We ran PET-MAD-S 1.6+D3(BJ) (machine-learned potential) on MgAl2Se2S2 (P2, #3) and found that its volume per atom is 23.1 Å³ per atom.
We ran HSE06 on AcCuF6 (C2/m, #12) (7.5 GPa) and found that its volume per atom is 12.0 Å³ per atom.
When Ti2W2CN (I-4m2, #119) is calculated with SevenNet-l3i5 (machine-learned potential), the volume per atom is 12.5 Å³ per atom.
When Cu2TlAlSe2S2 (P1) is calculated with r2SCAN, the volume per atom is 21.8 Å³ per atom.
When CaMgO2 (Pmmn, #59) is calculated with BLYP, the volume per atom is 12.1 Å³ per atom.
When MoCu6Zn (P4/mmm, #123) is calculated with MACE-MPA-0 (machine-learned potential), the volume per atom is 12.9 Å³ per atom.
When Zr3IrAu2Zn3 (P-62m, #189) is calculated with MACE-MPA-0 (machine-learned potential), the volume per atom is 17.9 Å³ per atom.
When ordered PbS0.75Se0.25 (Pmmm, #47) is calculated with WC, the volume per atom is 26.9 Å³ per atom.
When RuB (P-6m2) (+3.6% biaxial strain in the (11-20) plane) is calculated with rev-vdW-DF2, the volume per atom is 10.7 Å³ per atom.
When chalcopyrite ZnSiP2 (-1% (100) biaxial strain) is calculated with r2SCAN, the volume per atom is 18.7 Å³ per atom.
When RuNiCuAl3 (Amm2, #38) is calculated with HSE06, the volume per atom is 13.1 Å³ per atom.
We ran r2SCAN on Ba2Sb (I4/mmm, #139) and found that its volume per atom is 43.7 Å³ per atom.
When PbTe (P6_3/mmc, #194) (uniaxial strain ∥ [11-20]: -1.6%) is calculated with LDA, the volume per atom is 33.0 Å³ per atom. When unstrained PbTe (Fm-3m) is measured, the volume is 33.73 Å³/atom (diffraction).
We ran optB88-vdW on ordered Cs0.5K0.5MgSb0.25As0.75 (I4mm, #107) (+1.5% (001) biaxial strain) and found that its volume per atom is 31.0 Å³ per atom.
We ran r2SCAN on Ba4GeP (P4/mmm, #123) and found that its volume per atom is 40.4 Å³ per atom.
When Hf5Ga2C3 (R-3m, #166) is calculated with r2SCAN, the volume per atom is 15.5 Å³ per atom.